crystal & symmetry & system & experiment & functional & remark & result \\
\hline
MoNbSi & P3m1, no. 156 & - & - & r2SCAN & without LO-TO splitting & top optical phonon 428 cm⁻¹ \\
fcc Pd & - & -1% (001) biaxial strain & - & MEAM (force field) & - & energy relative to the unstrained cell 1.430 meV/atom; mean in-plane stress, positive in tension -1.605 GPa \\
Al$_2$GaN$_3$ & I4/mmm, no. 139 & uniaxially strained by +3% along [100] & Al2GaN3 (alloy, P63mc): band gap = 4.87 eV (film, optical transmittance and reflectance) & PBEsol & - & computed band gap 2.3 eV \\
As$_2$GaIn & P$\bar{4}$m2, no. 115 & - & - & PBEsol & without LO-TO splitting & top optical phonon 250 cm⁻¹ \\
TiN & Fm-3m & on the lattice of HfN & - & PBEsol & - & mean distance to the nearest neighbour 2.251 Å; mean distance from the Ti site to its 6 nearest neighbours 2.251 Å \\
GaInN$_3$Sc & P3m1, no. 156 & - & - & LDA & doubtful: it includes the strain energy of another functional's geometry & energy of formation -0.9 eV per atom \\
B3 BeTe & - & - & - & r2SCAN & - & hole mass (harmonic mean over directions) 0.286 m_e \\
Hg$_2$MgTe$_3$ & P3m1, no. 156 & - & - & LDA & without LO-TO splitting & top optical phonon 255 cm⁻¹ \\
B$_6$P & R$\bar{3}$m, no. 166 & - & thermal conductivity = 0.38 W/(cm K) (rhombohedral), thermal conductivity = 0.38 W/(cm K) (polycrystal, 298 K, impure oligocrystalline sample), thermal conductivity = 38 W/(m K) (boron carbide type, polycrystal, 300 K) & PET-OMat-S (machine-learned potential) & - & mean lattice thermal conductivity at 300 K 177.0 W/(m K); lattice thermal conductivity across the c axis at 300 K 185.0 W/(m K); lattice thermal conductivity along the c axis at 300 K 161.0 W/(m K); mean lattice thermal conductivity at 300 K with a single isotope of each element 198.8 W/(m K) \\
cubic AlP & - & under 0.5 GPa pressure & - & r2SCAN & - & mean electron mass 0.32 electron masses \\
MgSSeZn & Pmm2, no. 25 & +2.4% (010) biaxial strain, out-of-plane dimension fixed & - & PBEsol & - & mean distance to the nearest neighbour 2.436 Å; shortest distance from Se to its first shell of neighbours 2.465 Å; longest distance from Se to its first shell of neighbours 2.585 Å \\
diamond (C) & - & +1% (001) biaxial strain & unstrained C (diamond, Fd-3m): band gap = 5.47 eV & GLLB-SC & - & computed band gap 4.9 eV \\